First-principles data

| formula | symmetry | case | experimental value | theory | remark | result |
|---|---|---|---|---|---|---|
| CaAuBi | P6$_3$/mmc, #194 | - | - | rev-vdW-DF2 | - | K$_0$ 47 GPa |
| VNi$_2$Ga | P4/mmm, #123 | - | - | MACE-MPA-0 (machine-learned potential) | - | enthalpy of formation -0.27 eV/atom |
| Ru$_4$Pd$_4$Ni | I4/mmm, #139 | - | - | r2SCAN meta-GGA | - | near-Fermi-level density of states (DOS, window half-width ≈ 0.2 eV) 1.427 states/eV per atom |
| Ta$_7$In | Cmmm, #65 | at 9 gigapascals | - | BLYP | - | near-Fermi-level density of states (DOS, window half-width ≈ 0.2 eV) 0.756 states/eV per atom |
| Pb6SSeTe4 | Cm | (100)-plane biaxial strain: -3%, cell clamped out of plane | - | PBE0 | - | calculated smallest valence-to-conduction band gap at the same k-point 1.291 eV |
| Zr$_4$N$_4$BrClI$_2$ | Ama2, #40 | - | - | SOGGA | - | calculated band gap 1.28 eV |
| Cr2Cu3Ge | P63/mmc | - | - | DFT (PBEsol) | not the ground state | reflectivity at 589 nm 55.77 %; index of refraction at 589 nm 2.823; imaginary refractive index (589 nm) 3.304; index of refraction at 193 nm 1.613; imaginary refractive index (193 nm) 2.006 |
| LaPtSbO$_6$ | P312, #149 | under biaxial strain of -1.6% in the (10-10) plane | - | HSE06 hybrid DFT | - | c 5.118 Å; crystal density 7.478 g/cm3; nearest-neighbor distance averaged over all atoms 2.036 Å; minimum distance from Pt to its nearest neighbors 1.999 Å; first-shell Pt bond distance (max.) 2.008 Å; out-of-plane strain ε$_⊥$ for the (10-10) orientation 1.538 % |
| MgSiCo2 | Fm-3m | - | - | r2SCAN meta-GGA | - | atomic volume 11.2 Å3/atom |
| BaFeCoP2 | C2 | - | - | DFT-LDA | - | near-Fermi-level density of states (DOS, window half-width ≈ 0.4 eV) 0.592 states/eV per atom |
| Cu$_2$MnO$_2$F | P-1, #2 | - | - | PBE+U | - | enthalpy of formation -1.34 eV/atom |
| CaTiPb$_2$O$_6$ | P4mm, #99 | - | - | MACE-MPA-0 (machine-learned potential) | - | atomic volume 15.1 Å3/atom |
| MgAg$_2$SnS$_4$ | I222, #23 | - | - | MGGAC | - | electron effective mass 0.39 m₀ |
| RbMgAgTe$_2$ | Cmme, #67 | - | - | PET-MAD-S 1.6 (machine-learned potential) | - | minimum optical phonon frequency ω$_{min}$ at the Γ point (imaginary modes negative) -28.70 1/cm |
| Mg$_2$IrCuO$_6$ | R3, #146 | - | - | r2SCAN meta-GGA | - | atomic volume 10.2 Å3/atom |
| Y$_2$Ga$_2$Si$_2$N | I4/mmm, #139 | - | - | r2SCAN meta-GGA | - | near-Fermi-level density of states (DOS, window half-width ≈ 0.2 eV) 0.346 states/eV per atom |
| LaYTa$_2$O$_8$ | C2, #5 | under biaxial strain of -1% in the (001) plane | - | r2SCAN meta-GGA | - | E(ε) − E(0) 2.011 meV per atom; mean in-plane stress σ$_∥$ (positive = tensile) -2.264 GPa |
| Ti$_2$PtAl$_3$ | P6$_3$/mmc, #194 | under biaxial strain of +1% in the (0001) plane | - | DFT (PBEsol) | - | atomic volume 15.6 Å3/atom |
| hexagonal VB$_2$ | - | - | - | r2SCAN meta-GGA | without LO-TO splitting | top zone-centre optical mode 938 1/cm |
| C$_{18}$H$_{14}$O$_2$S$_2$ | P-1, #2 | - | volume = 10.94 Å³/atom (293 K, diffraction) | HSE06+D3(BJ) | - | atomic volume 10.4 Å3/atom |
| Hf$_4$Co$_2$NiPt | Pmm2, #25 | - | - | DFT (PBEsol) | - | enthalpy of formation -0.62 eV/atom |
| ZnAl$_2$O$_4$ spinel | Fd-3m, #227 | [110] axis strained uniaxially by -1% | - | DFT (PBEsol) | - | calculated band gap 3.95 eV |
| V$_5$Ru$_2$Fe | I4/mmm, #139 | [001] axis strained uniaxially by -2% | - | DFT (PBEsol) | - | near-Fermi-level density of states (DOS, window half-width ≈ 0.2 eV) 0.863 states/eV per atom; E(ε) − E(0) 6.118 meV per atom; stress along the uniaxial loading direction (positive for tension) -7.611 GPa |
| Pb$_2$Zn$_2$S$_3$Te | Amm2, #38 | - | - | HSE06 hybrid DFT | - | calculated band gap 0.98 eV |